* rhombohedral Mg2Fe3In (R-3m): PET-OMat-S (machine-learned potential) V/N 16.3 A^3/atom
* orthorhombic scandium(III) telluride (Sc2Te3) (Fddd), +1% equibiaxial strain in (100): MACE-MPA-0 (machine-learned potential) V/N 31.2 A^3/atom [measured: unstrained Sc2Te3 (Fddd): volume 29.41 Å³/atom (298 K, diffraction)]
* tetragonal ordered Mg0.4Hg0.6Se (I-4m2): PET-MAD-S 1.6 (machine-learned potential) V/N 28.3 A^3/atom
* hexagonal ScV2 (P6/mmm): rSCAN V/N 16.4 A^3/atom
* β′-CuZn, -0.75% equibiaxial strain in (111): DFT (LDA) V/N 11.6 A^3/atom [measured: unstrained CuZn (Pm-3m): volume 12.77 Å³/atom (diffraction)]
* cubic Sc4Po3Te (Pm-3m): optB88-vdW V/N 27.7 A^3/atom
* Bi2Se3 (C2/m), at 2 GPa: rev-vdW-DF2 V/N 26.7 A^3/atom [measured: Bi2Se3 (R-3m) at ambient pressure: volume 28.38 Å³/atom (diffraction)]
* tetragonal TiNi4Pt5 (P4/mmm): DFT-r2SCAN (remark: doubtful) V/N 13.5 A^3/atom
* rocksalt barium monoxide (Fm-3m): PET-OMAD-S (machine-learned potential) V/N 20.9 A^3/atom
* monoclinic Zr4PSe5 (C2/m): DFT-PBEsol V/N 22.2 A^3/atom
* orthorhombic Y9ZnGa2 (Cmmm): HISS V/N 28.9 A^3/atom
* tetragonal NiAl4 (I4/m), -1.2% equibiaxial strain in (001): DFT-r2SCAN V/N 14.0 A^3/atom
* rhombohedral ordered Hf0.5Ti0.5NiSi (R3m): DFT-r2SCAN V/N 15.0 A^3/atom
* cubic Y2SbTe (Fd-3m): PET-MAD-S 1.6 (machine-learned potential) V/N 29.6 A^3/atom
* triclinic MgMn2NbO6 (P1): DFT-HSE06 V/N 11.0 A^3/atom
* cubic Cs2LiNF6 (Fm-3m): DFT-r2SCAN V/N 15.0 A^3/atom
* Nb8V (I4/mmm), -1.6% uniaxial strain along [001]: DFT-PBEsol V/N 16.9 A^3/atom
* trigonal tin ditelluride (SnTe2) (P-3m1): PET-OMAD-S (machine-learned potential) V/N 29.9 A^3/atom
* orthorhombic aluminium arsenate (AlAsO4) (C2221), -3% equibiaxial strain in (001): DFT-PBEsol V/N 14.6 A^3/atom [measured: unstrained AlAsO4 (P3121): volume 13.66 Å³/atom (diffraction)]
* alpha-cesium lead trichloride, uniaxial strain ε = +1% along [110]: DFT-PBEsol V/N 35.6 A^3/atom [measured: unstrained CsPbCl3 (Pm-3m): volume 35.22 Å³/atom (diffraction)]
* cubic EuRh2 (Fd-3m), -1.2% equibiaxial strain in (001): MACE-MPA-0 (machine-learned potential) V/N 18.5 A^3/atom [measured: unstrained EuRh2 (Fd-3m): volume 17.73 Å³/atom (diffraction)]
* trigonal ordered Pb2MgSe2.5Te0.5 (P-3m1), +2.4% equibiaxial strain in (11-20): DFT-HSE06 V/N 28.1 A^3/atom
* rhombohedral BiGa2FeO6 (R3): DFT-HSE06 (remark: not the ground state) V/N 11.0 A^3/atom
* orthorhombic Ba3Cu2O5 (Immm): DFT-PBEsol V/N 16.0 A^3/atom
* orthorhombic Mn3Fe3PdNi (Cmme): MACE-MPA-0 (machine-learned potential) V/N 12.8 A^3/atom
* tetragonal SrMg6As2 (P4/mmm), under 3 GPa: DFT-PBEsol V/N 21.3 A^3/atom
* monoclinic BeHgZn3Se5 (C2), ordered, space group Imm2, 20% unlike pairs: DFT-HSE06 V/N 22.9 A^3/atom
* monoclinic ordered Cs0.5Rb0.5KPtTe2 (C2), +0.5% equibiaxial strain in (010): PET-OMat-S (machine-learned potential) V/N 36.4 A^3/atom
* tetragonal Pb5Sn3 (P4/mmm): DFT-r2SCAN V/N 29.8 A^3/atom
* monoclinic Mn2FeNi6 (C2/m): DFT-r2SCAN V/N 11.4 A^3/atom
* monoclinic MgCrMoO6 (Cm): MACE-MPA-0 (machine-learned potential) V/N 14.7 A^3/atom
* monoclinic HgSb2SeSCl2 (Cm), +2% equibiaxial strain in (100): DFT-HSE06 V/N 31.7 A^3/atom